DFT results

Calculations on Cd1 Hg1 S3 Se1 Zn2 (space group Pm) (under biaxial strain of +1.2% in the (001) plane) with r2SCAN yield a lowest q = 0 optical phonon frequency ν_opt (minus sign if imaginary) of 28.37 cm^-1.
Calculations on the magnesium cadmium zinc telluride Mg₂Cd₃ZnTe₆ (space group P4̄m2) with PET-MAD-S 1.6 (machine-learned potential) yield a Voigt–Reuss–Hill shear modulus of 14.08 GPa, a modulus of elasticity (Hill average) of 37.66 GPa, a stiffness matrix element C11 of 61.48 GPa, a stiffness matrix element C12 of 20.54 GPa, a stiffness matrix element C13 of 32.89 GPa and a stiffness matrix element C33 of 51.47 GPa.
Calculations on Pb3 S2 Se3 Sn2 (space group R3m) (under biaxial strain of -1.5% in the (112̄0) plane) with r2SCAN+rVV10 yield an average volume per atom of 26 Å³/atom.
Calculations on ReB2-type RuB₂ (-1% strain applied along the [0001] axis) with PBEsol yield a calculated E_gap of 0.0 eV. Experiment gives unstrained RuB2 (Pmmn) a band gap of 0 eV (a metal, no gap).
Calculations on LiY₂Ag intermetallic (space group P4/mmm) with PBEsol yield an average volume per atom of 24 Å³/atom.
With N12, we obtain for Hg₂Al intermetallic (space group P2₁/m) an E_f of 0.1 eV atom⁻¹.
Calculations on Zr3PtS4Se4 (space group P3m1) with r2SCAN+D3(BJ) yield a hole eff. mass (directional harmonic avg.) of 0.515 m₀ and a highest Gamma-point phonon wavenumber of the calculated cell of 319.1 cm^-1.
Calculations on the titanium tin platinum sulfide TiSnPtS₆ (space group P3m1) with rVV10 yield a calculated minimum direct band gap of 0.320 eV.
Calculations on Ag₂CuAl₉ intermetallic (space group P3̄m1) with r2SCAN+SOC (remark: doubtful) yield an electronic DOS in a window of about ±0.4 eV centered on the Fermi energy of 0.304 states/eV per atom.
With DD-r2SCANH+SOC, we obtain for the titanium zirconium nickel antimonide Ti₂ZrNi₄Sb₄ (space group I4̄2m) (shear strain of +4.5% between the [100] and [001] directions) a calculated minimum direct band gap of 1.251 eV.
With WC, we obtain for Ba2CoGa (space group R3m) an electronic DOS in a window of about ±0.2 eV centered on the Fermi energy of 1.220 states/eV per atom.
With MACE-MPA-0 (machine-learned potential), we obtain for the cadmium mercury zinc selenide Cd₄HgZnSe₆ (space group P3m1) an E_f of -0.6 eV atom⁻¹.